First-principles data

HSEsol gives β-MoSi2 (P6_222) (+2.4% uniaxial strain along [1-100], other dimensions held) a computed bandgap energy of 0.5 eV.
GW (G0W0 from PBE) gives InS (P6_3/mmc) a computed bandgap energy of 1.5 eV. When InS (orthorhombic, Pnnm) is measured, the band gap is 1.9 eV.
DFT-r2SCAN gives a sheet of Zn3NiBr8 a maximum local spin moment of 1.528 Bohr magnetons.
DFT (LDA) gives CdZnSn2O6 (R3) (remark: doubtful: it includes the strain energy of another functional's geometry) an enthalpy of formation of -1.6 eV atom⁻¹.
DFT-r2SCAN predicts that a sheet of InGaSSe has a computed minimum direct energy gap of 2.232 eV.
PET-MAD-S 1.6 (machine-learned potential) predicts that Al2AsPO8 (I-4) (-1.2% biaxial strain in the (001) plane) has a cell volume per atom of 16 Å³/atom.
DFT (LDA) predicts that NbTa (Pm-3m) has a density of states N(E) averaged over approximately E_F ± 0.2 eV of 1.428 states/eV per atom, an average band velocity magnitude at E_F of 5.507 10⁵ m/s, a G_H of 50.23 GPa, a VRH Young's modulus of 139.4 GPa, an elastic stiffness constant C11 of 290.1 GPa and an elastic stiffness constant C12 of 164.4 GPa.
DFT-PBE predicts that defect chalcopyrite HgGa2Se4 has a min. optical phonon freq. at Γ (imag. as negative) of 47.37 cm^-1.
DFT-PBE predicts that La2GaInO6 (R-3) (remark: doubtful) has a CBM effective mass of 0.49 mₑ.
PBE+D3(BJ) predicts that W2Mo2S7Se (Pm) (-2.4% biaxial strain in the (001) plane, other dimensions held) has a computed bandgap energy of 0.8 eV.
GFN1-xTB (tight binding) gives In2GaAlN4 (P3m1) (P3m1 order with 40% unlike pairs) an energy measured from that of the P3m1 ordering with an unlike-pair fraction of 20% of -20.07 meV atom⁻¹.
PBE+D3(BJ) predicts that CrVS4 (P2/m) (-4.5% biaxial strain in the (001) plane, other dimensions held) has a density of states N(E) averaged over approximately E_F ± 0.4 eV of 0.478 states/eV per atom, a maximum local spin moment of 1.260 Bohr magnetons and a direction-averaged in-plane stress σ_ip (positive for tension) of -9.465 GPa.
DFT-PBE predicts that HfZrO4 (I-4m2) has a unit-cell edge length a of 4.018 Å, a c of 10.68 Å, a mass per unit volume of 6.428 g/cc and an avg. NN distance r_NN of 2.075 Å.
MACE-MPA-0 (machine-learned potential) predicts that LiMn2InTe4 (I-42m) has a G_H of 10.60 GPa, a VRH Young's modulus of 28.49 GPa, a ν (Hill average) of 0.344, an aggregate compressional wave velocity V_P of 3.095 km/s, a v_t (polycrystal) of 1.510 km/s and a Debye temperature from elastic wave velocities of 157.2 K.
DFT-PBE predicts that sillimanite (Al2SiO5) (+1.5% biaxial strain in the (100) plane) has a computed minimum direct energy gap of 5.073 eV. Experiment gives unstrained Al2SiO5 (Pnma) a band gap of 9.1 eV (single crystal, XPS valence edge plus core-level electron energy loss onset).
DFT-r2SCAN predicts that In3NAsSb (P3m1) has a cell volume per atom of 26 Å³/atom.
PBE+D3(BJ) gives In2Ga2SSe3 (P3m1) (+2% biaxial strain in the (0001) plane, other dimensions held) (remark: without LO-TO splitting) a top zone-centre optical mode of 274 cm^-1.
DFT-PBE predicts that hexagonal close-packed Al (+1% biaxial strain in the (0001) plane) has a density of states N(E) averaged over approximately E_F ± 0.2 eV of 0.426 states/eV per atom, an average band velocity magnitude at E_F of 14.71 10⁵ m/s, a total energy per atom referenced to zero strain of 1.668 meV atom⁻¹ and a direction-averaged in-plane stress σ_ip (positive for tension) of 1.296 GPa.
r²SCAN+D3(BJ) gives zinc-blende GaSb (F-43m) a bulk modulus B_0 of 54 GPa. Measurements on it find a bulk modulus of 56 GPa (zincblende).
DFT (LDA) gives zinc-blende GaN (F-43m) a cell volume per atom of 12 Å³/atom. When GaN (P63mc) is measured, the volume is 11.52 Å³/atom (diffraction).
MACE-MPA-0 (machine-learned potential) gives Cd4Zn4S3Te5 (P3m1) (remark: without LO-TO splitting) a top zone-centre optical mode of 279 cm^-1.
Stillinger-Weber (force field) predicts that 24R-ZnS (R3m) (+2% uniaxial strain along [0001]) has a total energy per atom referenced to zero strain of 1.513 meV atom⁻¹ and a uniaxial stress (+ tensile, − compressive) of 1.246 GPa.
DFT-r2SCAN gives ZnCdO2 (P4/mmm) (+1.2% biaxial strain in the (100) plane) (remark: without LO-TO splitting) a top zone-centre optical mode of 465 cm^-1.
MACE-MPA-0 (machine-learned potential) predicts that IrCo2 (P-3m1) (at 10 GPa) (remark: not the ground state) has a cell volume per atom of 12 Å³/atom.